Computed values

| compound | symmetry | system | theory | remark | result | experimental value |
|---|---|---|---|---|---|---|
| GaAlSb2 | P3m1 | - | PET-MAD-S 1.6 (machine-learned potential) | - | atomic volume 29.2 Å^3/atom | - |
| Ni3SiC | Cmcm, orthorhombic | - | GGA-PBE | - | net spin moment 0.00 μB per atom | - |
| NaLaTi2O6 | I-42m | - | WC | - | theoretical direct gap E_g,dir 2.115 eV | - |
| CrSi2 | I4/mmm, tetragonal | - | r²SCAN+rVV10 | - | K_0 220 GPa | CrSi2 (P6222): bulk modulus = 172 GPa (single crystal) |
| ordered Zr0.25Ti0.75O2 | Cmmm, orthorhombic | - | GGA-PBE | - | theoretical direct gap E_g,dir 2.035 eV | - |
| Pr2TiAlO6 | R-3, rhombohedral | ε = +1% along [0001], all other strain components zero | GGA-PBE | - | mean nearest-neighbour distance 2.036 Å; minimum first-shell coordination distance d_min of Pr 2.476 Å; maximum first-shell Pr–neighbour separation r_max 2.476 Å | - |
| GeBi2SeTe3 | R3m | - | rev-vdW-DF2 | - | atomic volume 30.2 Å^3/atom | - |
| ordered AlAs0.5Sb0.5 | P-4m2, tetragonal | at the lattice parameters of Ga2AsSb | MACE-MPA-0 (machine-learned potential) | - | lowest Γ-point phonon frequency excluding acoustic modes (imaginary reported as negative) 82.84 cm⁻¹ | - |
| SiGa | Fm-3m, cubic | - | r²SCAN | doubtful: it includes the strain energy of another functional's geometry | relative energy E_rel (reference: I-4m2 structure) 33.77 meV/atom | - |
| CoPt2Si6 | Immm, orthorhombic | - | GGA-PBE | - | E_f -0.42 eV atom⁻¹ | - |
| Ag2CuIn3Sn2 | Pm, monoclinic | - | r²SCAN | - | a 5.507 Å; lattice parameter b 4.256 Å; mass density 8.028 g/cm^3; mean nearest-neighbour distance 2.794 Å; conventional unit cell angle β 109.5 deg; minimum first-shell coordination distance d_min of Ag 2.736 Å | - |
| Fe3CoMn3 | Cm, monoclinic | under biaxial strain of +1% in the (100) plane | GGA-PBEsol | doubtful | a 7.598 Å; lattice parameter b 3.470 Å; c lattice constant 5.448 Å; mass density 9.151 g/cm^3; mean nearest-neighbour distance 2.404 Å; minimum first-shell coordination distance d_min of Mn 2.398 Å | - |
| TaNb3N4 | R-3m | at 5 GPa | r²SCAN | - | average DOS within approximately ±0.2 eV of the Fermi level 0.431 states/eV per atom | - |
| ordered Hf0.25Ti0.75N | Cmmm, orthorhombic | - | AM05 | - | average DOS within approximately ±0.2 eV of the Fermi level 0.420 states/eV per atom | - |
| chalcopyrite MgSiAs2 | - | - | LDA | - | atomic volume 22.8 Å^3/atom | - |
| PbVN2 | R-3m, rhombohedral | - | GGA-PBEsol | - | average Fermi velocity 4.656 10⁵ m/s | - |